First-principles data

[r2SCAN] orthorhombic TaNb2Co6Ga3 (Immm): net magnetic moment μ = 0.5 Bohr magnetons per atom
[PBEsol] rhombohedral In2Ga2PAs3 (R3m), pressurized to 4 GPa: V/N = 23 A^3/atom
[MACE-MPA-0 (machine-learned potential)] orthorhombic Sb2SSe2 (Pnnm): V/N = 30 A^3/atom
[LAK] KTaO3 (Pm-3m), -1.2% uniaxial strain along [001]: V/N = 13 A^3/atom [lab value: unstrained KTaO3 (Pm-3m): volume 12.69 Å³/atom (298 K, diffraction)]
[r2SCAN+D3(BJ)] rhombohedral TiAsPS6 (R3): heat of formation = -0.6 eV/atom
[PBEsol] tetragonal GaGe (P4/nmm), same cell size and shape as SnGe (remark: doubtful): D(E) averaged from about 0.2 eV below to about 0.2 eV above E_F = 0.447 states/eV per atom, average v_F = 9.899 10⁵ m/s
[PBEsol] Ti4PdHg (P4/mmm): V/N = 17 A^3/atom
[PBEsol] SnGeSi2O8 (Immm): static dielectric constant ε_0 = 14
[GLLB-SC] SrSbH (R3m): harmonic mean of the directional hole effective masses = 0.282 m0
[GW (G0W0@HSE06)] rhombohedral K3AuSe2 (R-3c): computed band-gap energy = 4.1 eV
[r2SCAN] tetragonal Sc2ZrGaO (P4/mmm): V/N = 17 A^3/atom
[SG4] monoclinic Cd3In3P3SeS2 (Cm): heat of formation = -0.3 eV/atom
[r2SCAN] tetragonal PrAgGa2Al (I-4m2): computed band-gap energy = 0.0 eV
[PBEsol] orthorhombic LaCu (Pnma): Debye temperature from elastic wave velocities = 167.8 K
[PBEsol] trigonal CoPdAu2In (P3m1) (remark: not the ground state): D(E) averaged from about 0.2 eV below to about 0.2 eV above E_F = 1.087 states/eV per atom, spin polarisation near the Fermi level = -66.98 %, polycrystalline shear modulus in the Voigt-Reuss-Hill approximation = 18.78 GPa, polycrystalline Young's modulus (Hill) = 53.81 GPa, C11 = 164.1 GPa, C12 = 133.7 GPa
[PBEsol] monoclinic Rb2Zn2OSe2 (C2/m): m_e* = 0.21 m0
[r2SCAN] tetragonal NbVAu2 (P4/mmm), (110)-plane biaxial strain: +1.5%: V/N = 17 A^3/atom
[r2SCAN] MgZrFe4 (F-43m): spin polarisation near the Fermi level = -65.26 %, maximum atom-resolved spin moment = 2.484 μB
[BEEF-vdW] monoclinic Sc4TiVNi6 (C2/m), pressurized to 10 GPa: V/N = 14 A^3/atom
[PBEsol] K2NiF4-type Rb2MnF4 (remark: doubtful: two programs disagree under PBEsol): maximum atom-resolved spin moment = 4.276 μB
[PBEsol] orthorhombic In4GaN5 (Imm2): bulk modulus B = 143 GPa
[LDA] tetragonal B3N2P (I-4m2): heat of formation = -0.9 eV/atom
[PBEsol] monoclinic Mg2ZnAl6 (C2/m) (remark: without LO-TO splitting): highest-frequency Γ mode without LO–TO splitting = 364 cm⁻¹
[PET-OMat-S (machine-learned potential)] orthorhombic CdZn2HgSTe3 (Amm2): polycrystalline shear modulus in the Voigt-Reuss-Hill approximation = 17.63 GPa, polycrystalline Young's modulus (Hill) = 46.31 GPa, Γ-point frequency of the computational cell's topmost phonon branch = 233.0 cm⁻¹, mixing energy relative to CdHg3STe3 and CdZn3STe3 in the Amm2 structure = 11.59 meV atom⁻¹, Voigt-Reuss-Hill Poisson ratio ν_VRH = 0.314, longitudinal wave velocity of the polycrystalline aggregate = 3.325 km/s